Computed values

When Al1 As1 Ga2 P2 (Imm2, no. 44) is calculated with PBEsol+D3(BJ) (remark: doubtful: it includes the strain energy of another functional's geometry), the energy of formation is -0.36 eV per atom. When ordered Ga0.5Al0.5Bi (P-4m2, no. 115) (on the lattice of GaAlSb2) is calculated with DFT (LDA), the calculated band gap is 0.00 eV. When ordered ZnS0.5Se0.5 (P3m1, no. 156) (-0.75% uniaxial strain along [0001]) is calculated with DFT-PBEsol, the static permittivity is 9.4. When Al1 B6 Co3 O15 (R3, no. 146) is calculated with PBE+U, the net moment is 0.00 μB per atom. We ran PW91 on As2 Na3 Sc1 (Cmmm, no. 65) (at 8 GPa) and found that its density of states within about 0.2 eV of the Fermi level is 0.335 states/eV per atom. Measurements on unstrained Ga1 S1 (P63/mmc) find a volume of 21.57 Å³/atom (diffraction). When Ga1 S1 (R-3m, no. 166) (-2.4% biaxial strain in the (0001) plane) is calculated with DFT (LDA), the volume is 19.9 Å³ per atom. Measurements on unstrained SrAg2Si2 (I4/mmm) find a volume of 20.11 Å³/atom (diffraction). We ran DFT-PBEsol on SrAg2Si2 (I4/mmm) (+2% biaxial strain in the (001) plane) and found that its volume is 20.0 Å³ per atom. When ordered AlTe0.5Se0.5 (R3m, no. 160) (on the lattice of Ga2TeSe) is calculated with DFT (LDA) (remark: without LO-TO splitting), the top optical phonon is 448 cm⁻¹. We ran DFT-PBEsol on ordered ZnSe0.25S0.75 (P-43m, no. 215) (remark: without LO-TO splitting) and found that its top optical phonon is 310 cm⁻¹. When Ir1 O4 Rh1 (Cmmm, no. 65) (+0.8% uniaxial strain along [001]) is calculated with DFT-PBEsol, the lattice constant a is 6.281 Å, the lattice constant b is 6.332 Å, the lattice constant c is 3.142 Å, the density is 9.543 g/cm³, the mean distance to the nearest neighbour is 1.945 Å and the shortest distance from Rh to its first shell of neighbours is 1.966 Å. In the lab, SiO2 (P42/mnm) shows an optical gap of 8.75 eV (single crystal, 290 K, optical absorption threshold). We ran BLYP on stishovite (SiO2) and found that its calculated smallest direct gap is 4.814 eV. When La1 O3 Ti1 (P3m1, no. 156) is calculated with DFT-PBE, the energy of formation is -2.89 eV per atom. In experiments on Cu1 In1 S2 (I-42d), the formation enthalpy is -222 kJ/mol (give or take 0.034, from 902 to 1,110 K, by Knudsen-cell mass spectrometry). When Cu1 In1 S2 (R3m, no. 160) is calculated with DFT-PBEsol, the energy of formation is -0.45 eV per atom. When unstrained LaCo5 (CaCu5 type, P6/mmm) is measured, the saturation moment per atom is 1.18 μB (4.2 K). We ran vdW-DF2 on CaCu5-type LaCo5 (-2% biaxial strain in the (0001) plane) and found that its net moment is 1.11 μB per atom. When Cd2Zn3Se2Te3 (R3m) is calculated with DFT-PBE, the density is 5.388 g/cm³, the mean distance to the nearest neighbour is 2.658 Å, the lattice constant a is 4.371 Å, the lattice constant c is 53.75 Å and the mean distance from the Cd site to its 4 nearest neighbours is 2.720 Å. In the lab, Ge3N4 (phase not stated) shows a formation enthalpy of -67 kJ/mol (298 K). When phenacite-type Ge3N4 is calculated with DFT-PBE (remark: doubtful: it includes the strain energy of another functional's geometry), the energy of formation is -0.02 eV per atom.